DFT results

At the GW (G0W0@PBE) level, GaAsP$_2$Se$_6$ (R3, #146) shows a calculated smallest direct gap of 1.336 eV.
According to HSE06 hybrid DFT, ScInGa$_2$O$_6$ (P$\bar{3}$m1, #164) (-1% biaxial strain in the (10-10) plane) has a calculated smallest direct gap of 4.062 eV.
At the PBE+D4 level, wurtzite ZnSe (P6$_3$mc, #186) shows a calculated smallest direct gap of 1.332 eV. In the lab, ZnSe (P63mc) shows a band gap of 2.8 eV (wurtzite, 300 K, direct).
According to HSE06@PBE, Na$_5$AlSe$_2$S$_2$ (P2$_1$, #4) has a calculated smallest direct gap of 3.420 eV.
At the GGA-PBE level, SiO2 (Imma) (-0.8% biaxial strain in the (100) plane) shows a calculated smallest direct gap of 5.401 eV. Experiment gives unstrained SiO2 (P42/mnm) an optical gap of 8.75 eV (single crystal, 290 K, optical absorption threshold).
According to DFT-LDA, rock-salt ZnO (Fm-3m) (-2% biaxial strain in the (111) plane) has a calculated smallest direct gap of 2.712 eV. When unstrained ZnO (wurtzite, P63mc) is measured, the band gap is 3.2 eV.
According to r2SCAN meta-GGA, SnMgO$_2$ (P4mm, #99) (at 6 GPa) has a calculated smallest direct gap of 2.309 eV.
At the HSE06@PBE level, Rb$_2$KAsF$_6$ (Fm$\bar{3}$m, #225) (+1.5% shear strain between [001] and [110]) shows a calculated smallest direct gap of 5.971 eV.
At the GGA-PBE level, spinel MgRh$_2$O$_4$ (-1% uniaxial strain along [001]) shows a calculated smallest direct gap of 1.076 eV.
According to GLLB-SC, HfSiC$_2$ (R3m, #160) (+2% biaxial strain in the (0001) plane) has a calculated smallest direct gap of 2.603 eV.
At the PBE0@PBE level, Sr$_2$HfSnO$_6$ (I4/m, #87) (-3% uniaxial strain along [110], other dimensions held) shows a calculated smallest direct gap of 6.651 eV.
At the GGA-PBEsol level, Y$_2$ScGaAlN$_5$ (Cm, #8) (+0.75% uniaxial strain along [100]) shows a calculated smallest direct gap of 1.327 eV.
At the HSE06@PBE level, Li2SrNb2O7 (I4/mmm) (+0.5% uniaxial strain along [001]) shows a calculated smallest direct gap of 3.943 eV.
According to AM05, YAl2BN4 (Cm) (at 6 GPa) has a calculated smallest direct gap of 1.915 eV.
According to HSE06@PBE, an isolated sheet of GeSb$_2$Se$_4$ has a calculated smallest direct gap of 0.761 eV.
According to PBE0, HgZnTe$_2$ (P$\bar{4}$m2, #115) has a calculated smallest direct gap of 1.572 eV.
At the HSE06 hybrid DFT level, Mg$_3$ZnO$_4$ (P3m1, #156) shows a calculated smallest direct gap of 3.733 eV.
According to HSE06@PBE, tetragonal ZrOS (P4/nmm) (+3% uniaxial strain along [110], other dimensions held) has a calculated smallest direct gap of 1.937 eV.
At the PBE+rVV10L level, Cd$_2$HgS$_3$ (Imm2, #44) (-1.5% biaxial strain in the (001) plane) shows a calculated smallest direct gap of 0.491 eV.
According to AM05, Ba$_2$CaTi$_3$O$_9$ (Cmmm, #65) has a calculated smallest direct gap of 1.883 eV.
According to GGA-PBEsol, an isolated sheet of Sn$_2$SSe (on the lattice of Ge2SSe) has a calculated smallest direct gap of 1.225 eV.
According to GW (G0W0@LDA), GaP has a calculated smallest direct gap of 2.848 eV. When it is measured, the smallest direct gap is 2.8 eV.
According to HSE06@PBE, h-BN (P6$_3$/mmc, #194) (+0.8% uniaxial strain along [11-20]) has a calculated smallest direct gap of 4.821 eV. In the lab, BN (hexagonal (h-BN), P63/mmc) shows a smallest direct gap of 6.4 eV (film, 300 K, photocurrent spectroscopy).
According to HSE06 hybrid DFT, beta-InSe (P6$_3$/mmc, #194) (at 2 GPa) has a calculated smallest direct gap of 1.183 eV. When InSe (P63/mmc) at ambient pressure is measured, the band gap is 1.34 eV (single crystal, 17 K, optical absorption edge).